When zinc-blende CdTe (-1% isotropic strain within the (110) plane) is calculated with r2SCAN+D4, the average volume per atom is 34.4 Å³/atom. When unstrained CdTe (F-43m) is measured, the volume is 34.01 Å³/atom (diffraction).
We ran PBEsol on rock-salt KBr [Fm-3m] and found that its average volume per atom is 34.8 Å³/atom. Measurements on it find a volume of 35.94 Å³/atom (diffraction).
When CaScGeH [P-6m2, #187] is calculated with PET-OMAD-S (machine-learned potential), the formation energy is -0.59 eV/atom.
We ran PBEsol on cubic CdSe [F-43m, #216] and found that its electron band mass is 0.05 m0. Experimentally, CdSe (F-43m) has an electron mass of 0.119 m_e (film, doped, 10.5 nm, 4.2 K, cyclotron resonance).
When CaMg2Sb2 [P-3m1, #164] ((0001) biaxial strain, ε_∥ = -1.5%, ε_⊥ = 0) is calculated with mBJ, the hole effective mass (harmonic mean over directions) is 0.280 m0.
When In2GaN3 [P-3m1] is calculated with HSE06@PBE, the calculated smallest direct gap is 1.571 eV.
We ran HSE06@PBE on LiYTe2 [R-3m, #166] and found that its calculated smallest direct gap is 2.972 eV.
When roquesite (CuInS2) is calculated with PBEsol, the single-crystal elastic constant C44 is 38.69 GPa, the Hill-averaged Poisson ratio is 0.343, the speed of sound (longitudinal, polycrystalline) is 4.790 km s⁻¹, the polycrystalline shear wave velocity is 2.341 km s⁻¹ and the θ_D from the mean sound velocity is 284.8 K. In experiments on CuInS2 (I-42d), the Debye temperature is 273 K (calorimetric, low-temperature heat capacity).
When delafossite CuInO2 (under 3 GPa pressure) is calculated with PBE, the lowest Γ-point phonon frequency excluding acoustic modes (imaginary reported as negative) is 122.9 1/cm.
We ran revPBE on Al [Fm-3m, #225] (+1% axial strain in the [110] direction) and found that its calculated bandgap energy is 0.00 eV. As measured, unstrained Al (Fm-3m) has a band gap of 0 eV (a metal, no gap).
When Al3PAs2 [P3m1] is calculated with PET-OMAD-S (machine-learned potential), the compression modulus is 72 GPa.
When B2 MgLa [Pm-3m] is calculated with r2SCAN (remark: without LO-TO splitting), the highest-frequency Γ mode without LO–TO splitting is 201 1/cm.
We ran MS2 on fluorite CdF2 (+2.4% isotropic strain within the (001) plane) and found that its average volume per atom is 13.6 Å³/atom. When unstrained CdF2 (Fm-3m) is measured, the volume is 13.03 Å³/atom (diffraction).
We ran PBEsol on Ta3AlC [Pm-3m, #221] and found that its average volume per atom is 15.4 Å³/atom.
When orthorhombic SiS2 [Ibam, #72] (uniaxial strain ∥ [100]: +3.6%, transverse dimensions constant) is calculated with MACE-MPA-0+D3(BJ) (machine-learned potential), the energy relative to the unstrained structure is 1.340 meV atom⁻¹ and the axial stress under uniaxial loading (tensile positive) is 0.447 GPa.
We ran GFN1-xTB (tight binding) on 2H-SiC (-1.5% isotropic strain within the (10-10) plane) and found that its average volume per atom is 11.1 Å³/atom. Measurements on unstrained SiC (P63mc) find a volume of 10.34 Å³/atom (diffraction).